Computed values

r2SCAN+rVV10 gives the (010) surface of Ti2VSi2Ge (space group Cmmm) (8.6 Å film) a γ_surf of 1.35 J/m^2.

DFT (PBEsol) gives Co_Ni in InNiZrSe3 (space group #63) (1 in every 6 substituted) a substitutional energy of 0.40 eV.

PET-OMat-S (machine-learned potential) gives Zn4STe3 (space group #215) an average volume per atom of 27.1 Å³/atom.

r2SCAN+D3(BJ)-ATM predicts that Ga_Zn (site 2 of 2) in Zn3AuSr2 (space group #69) (1 in every 18 substituted) has a substitutional energy of -0.47 eV.

DFT (r2SCAN) predicts that a neutral Cu vacancy (4-fold site) in Ca2LaCu4Si4 (space group Immm) (33-atom cell) has a density of states within about 0.4 eV of the Fermi energy of 0.428 states/eV per atom.

hybrid DFT (HSE06) gives Zr_Ta in Nb2TaGe6 (space group #21) (1 in every 4 substituted) a substitutional energy of -0.88 eV.

r2SCAN-L gives a (0001)-oriented surface of BiGa3 (space group #194) (thickness t = 4.6 Å) (remark: doubtful) a density of states within about 0.2 eV of the Fermi energy of 0.427 states/eV per atom.

DFT (r2SCAN) gives a (0001)-oriented surface of D019 SnTi3 (space group #194) (thickness t = 7.0 Å) an average nearest-neighbor distance ⟨dNN⟩ of 2.869 Å, a vertical distance between the film's topmost and bottommost nuclei of 5.277 Å and a minimum interatomic distance of 2.847 Å.

HSE12s+SOC gives a slab cut parallel to the (001) plane of BiAu (t ≈ 12 Å, outermost Au atoms replaced with Cu) a density of states within about 0.2 eV of the Fermi energy of 0.357 states/eV per atom.

DFT (r2SCAN) predicts that Te_S (site 1 of 3) in Pb2SSe (space group #6) (1 in every 12 substituted) (remark: doubtful: the cells may differ in a second way, such as a distortion that only some of them made, so their differences needn't come from the stated change) has a calculated widest gap in the density of states around EF of 0.775 eV and a calculated occupied-unoccupied gap of 0.775 eV. As measured, undoped PbS0.5Se0.5 (alloy, Fm-3m) has a band gap of 0.33 eV (300 K).

hybrid DFT (HSE06) predicts that the (110) surface of Sc4PtIn3 (space group P4/mmm) (11.4 Å film) has a workfunction of 3.77 eV.

DFT (LDA) predicts that SnSb2Te4 (space group #166) (remark: doubtful: the k-points may have missed a band edge, or a crossing of bands) has a calculated occupied-unoccupied gap of 0.082 eV.

PET-OMat-S (machine-learned potential) gives Ga2In5N7 (space group #119) a bulk modulus B0 of 130 GPa.

r2SCAN-L predicts that Sn substituting for Ti in C54 TiSi2 (space group Fddd) (1 in 12) has a density of states within about 0.4 eV of the Fermi energy of 0.383 states/eV per atom.

DFT (PBEsol) predicts that neutral V_Nb (next to 1 Nb and 7 Ta) in Nb3Ta4 (space group #166) (28-atom supercell) has a density of states within about 0.4 eV of the Fermi energy of 1.247 states/eV per atom.

SG4 predicts that MoW3NbC5 (space group #156) has a density of states within about 0.4 eV of the Fermi energy of 0.309 states/eV per atom.